Computed values

cubic K2LaPuO6 in Fm-3m, No. 225 by DFT-r2SCAN -> average volume per atom 16.7 Å^3/atom
monoclinic Rb2BaNpSe4 in P2/m, No. 10 by r2SCAN+rVV10 -> average volume per atom 34.3 Å^3/atom
tetragonal Mg2AgGa9 in P4/mmm, No. 123 by DFT-r2SCAN -> average volume per atom 17.7 Å^3/atom
monoclinic C23H28N2O5 in C2, No. 5 by r2SCAN+rVV10 -> average volume per atom 8.8 Å^3/atom
MgPt2Zn6 in C2/m by DFT-r2SCAN -> average volume per atom 14.3 Å^3/atom
orthorhombic Pr3Zn11 in Immm, No. 71 by DFT-r2SCAN -> average volume per atom 18.7 Å^3/atom
monoclinic La3SbO3 in C2/m, No. 12 by DFT-r2SCAN -> average volume per atom 22.2 Å^3/atom [measured: volume = 22.02 Å³/atom (293 K, diffraction)]
tetragonal ordered In0.1875Ga0.75Al0.0625 in P4/mmm, No. 123 by DFT-r2SCAN -> average volume per atom 19.7 Å^3/atom